Computed values

AM05 gives LiInSeTe (I212121) (-0.75% biaxial strain in the (001) plane) an atomic volume of 29.7 Å^3/atom.
Experiment gives unstrained NaF (Fm-3m) a band gap of 11.0 eV. GW (G₀W₀@PBE) gives rock-salt NaF (No. 225) (+2% biaxial strain in the (001) plane, other dimensions held) a calculated bandgap of 10.62 eV.
When CdI2 (P63mc) is measured, the smallest direct gap is 3.8 eV (at an unstated temperature, by optical reflectivity, on a single crystal). HSE06 predicts that tetragonal CdI₂ (No. 137) (on the lattice of HgI2) has a calculated minimum direct energy gap of 3.140 eV.
PBE+D3(BJ) predicts that Ti2Pt3Se10 (P-3m1) (+1.2% biaxial strain in the (0001) plane) has a strain along the (0001) plane normal of -1.299 %.
r²SCAN gives Na6Cl5Br (Cmmm) (-1.5% biaxial strain in the (010) plane, other dimensions held) an average electron effective mass of 0.39 m_0.
PBEsol gives orthorhombic Si₃GeO₈ (No. 47) (+1.5% uniaxial strain along [100], other dimensions held) an average electron effective mass of 0.40 m_0.
r²SCAN gives cubic Be₂Cr (No. 227) (at 9 GPa) a G_VRH of 206.7 GPa, a Hill Young's modulus E_H of 476.1 GPa, a second-order elastic constant C11 of 524.0 GPa, a second-order elastic constant C12 of 79.69 GPa and a second-order elastic constant C44 of 197.1 GPa.
PBE+D3(BJ) predicts that orthorhombic AgCuO (No. 63) (+3% biaxial strain in the (100) plane) (remark: doubtful) has an average electron effective mass of 3.26 m_0.